First-principles data

Within r2SCAN+U, Mn2 O6 V1 (space group P-42_1m, tetragonal) is found to have a magnetic moment of 0.00 μB/atom. Within r2SCAN+U, In3 Li3 Ni2 O8 (space group C2, monoclinic) is found to have a formation energy of -1.80 eV/atom. Within r2SCAN, CmB12 (space group Fm-3m) is found to have a formation energy of -0.23 eV/atom. ThNi2Si2 (space group I4/mmm) was studied in r2SCAN, where its formation energy equals -0.86 eV/atom. Ga3 Os1 (space group P4_2/mnm, tetragonal) was studied in PBE, where its formation energy equals -0.25 eV/atom. Measurements on it find a formation enthalpy of -110 kJ/mol (298 K, direct synthesis calorimetry). Within r2SCAN, Ba2MgMoO6 (space group Fm-3m) is found to have a density of 6.14 g/cm³, an energy above competing phases of -38 meV/atom and a cohesive energy of 5.74 eV/atom. K2AgP (space group Cmcm) was studied in a fit to the RPA's screening (on r2SCAN's bands), where its inverse range of the screening equals 1.16 Å⁻¹. Cu3 Li4 S4 (space group P3m1, trigonal) was studied in r2SCAN, where its formation energy equals -0.75 eV/atom.